Calculated properties

Within PBE, Zn4OsN4 in P-43m is found to have a density of states within about 0.2 eV of the Fermi level of 0.316 states/eV per atom.
Within LDA, a 2D sheet of BiSbI6 (uniaxial strain ε_xx = +1%, x ∥ shortest lattice vector) is found to have an electron affinity of 3.91 eV.
IrCu6Al in R-3m (-3% biaxial strain in the (0001) plane) was studied in MACE-MPA-0 (machine-learned potential), where its energy relative to the unstrained cell equals 22.70 meV/atom and its mean in-plane stress, positive in tension equals -9.906 GPa.
Zn2SiGeP4 in Pc was studied in r²SCAN, where its volume equals 19.4 Å³/atom.
CaZrO3 in R-3 was studied in MACE-MPA-0+D3(BJ) (machine-learned potential), where its shear modulus (Hill average) equals 52.95 GPa, its Young's modulus (Hill average) equals 138.7 GPa, its energy relative to the Pm-3m structure equals -188.5 meV/atom, its Poisson's ratio (Hill average) equals 0.309, its longitudinal speed of sound in a polycrystal equals 6.687 km/s and its transverse speed of sound in a polycrystal equals 3.513 km/s. In experiments on CaZrO3 (Pnma), the Young's modulus is 180 GPa (ceramic).
SnGe3 in R3m ([0001]–[1-100] shear strain: +1.5%) was studied in r²SCAN, where its calculated band gap equals 0.00 eV.
wurtzite BP in P63mc was studied in PET-MAD-S 1.6 (machine-learned potential) (remark: without LO-TO splitting), where its highest zone-center phonon equals 808 cm-1. When BP (zinc blende, F-43m) is measured, the highest zone-centre phonon is 794 cm⁻¹ (300 K, Raman scattering).
Within LDA, TiAg3 in Pm-3m is found to have a volume of 16.4 Å³/atom.
Within r²SCAN, face-centered cubic Ti is found to have a density of states within about 0.2 eV of the Fermi level of 1.560 states/eV per atom, a mean Fermi velocity of 3.497 10⁵ m/s, a shear modulus (Hill average) of 39.87 GPa, a Young's modulus (Hill average) of 106.9 GPa, an elastic constant C11 of 137.0 GPa and an elastic constant C12 of 99.05 GPa. Experiment gives Ti (P63/mmc) a shear modulus of 45 GPa and a Young's modulus of 110 GPa (annealed).
AlAsO4 in I-4 was studied in LDA (remark: without LO-TO splitting), where its highest zone-center phonon equals 907 cm-1.
Within PBEsol, TiGaSb in Fdd2 is found to have a formation energy of -0.41 eV/atom.
Within r²SCAN, ZrSiS in P4/nmm is found to have a volume of 17.1 Å³/atom. As measured, it has a volume of 16.95 Å³/atom (diffraction).
In2GaAlO6 in P-6m2 (-2% biaxial strain in the (11-20) plane) was studied in LDA, where its energy relative to the unstrained cell equals 8.087 meV/atom and its mean in-plane stress, positive in tension equals -5.792 GPa.
Within PBEsol, Laves phase RbBi2 (under biaxial strain of +2% in the (001) plane, other dimensions fixed) is found to have a calculated band gap of 0.00 eV. In experiments on unstrained RbBi2 (Fd-3m), the band gap is 0 eV (a metal, no gap).
Within PBE+U, LuCoF6 in P42/mcm is found to have a formation energy of -3.28 eV/atom.
Within PBE, SnSi6C7 in R3m (+2.4% uniaxial strain along [0001]) is found to have a calculated smallest direct gap of 2.157 eV.
Pt4SiGe3 in Pm was studied in optB88-vdW, where its density of states within about 0.2 eV of the Fermi level equals 0.275 states/eV per atom.
Within PBE, FeCo3 in Pmm2 is found to have a density of states within about 0.2 eV of the Fermi level of 1.103 states/eV per atom, a mean Fermi velocity of 2.237 10⁵ m/s, a spin polarisation near the Fermi level of -52.49 % and a largest spin moment on one atom of 2.409 μB.
Within HSE06@PBE, Ga5AlN6 in R3 (+1.6% uniaxial strain along [0001], other dimensions held) is found to have a calculated smallest direct gap of 3.141 eV.
Within PBE, Ba2LaNbS6 in C2/m is found to have a mean distance from the S site to its first shell of neighbours of 2.463 Å.
Within rev-vdW-DF2, Ge2SbGaTe5 in P3m1 (under biaxial strain of -4.5% in the (0001) plane, other dimensions fixed) (remark: doubtful) is found to have a density of states within about 0.2 eV of the Fermi level of 0.340 states/eV per atom.
4H-ZnS in P63mc (started as P63mc) was studied in B3PW91, where its calculated smallest direct gap equals 3.395 eV. Experimentally, it has a band gap of 3.85 eV (4H).
CoCrO4 in Pnma was studied in PBEsol, where its magnetic moment equals 0.13 μB/atom.
BaSrZr2O6 in Amm2 was studied in MACE-MPA-0 (machine-learned potential) (remark: without LO-TO splitting), where its highest zone-center phonon equals 748 cm-1.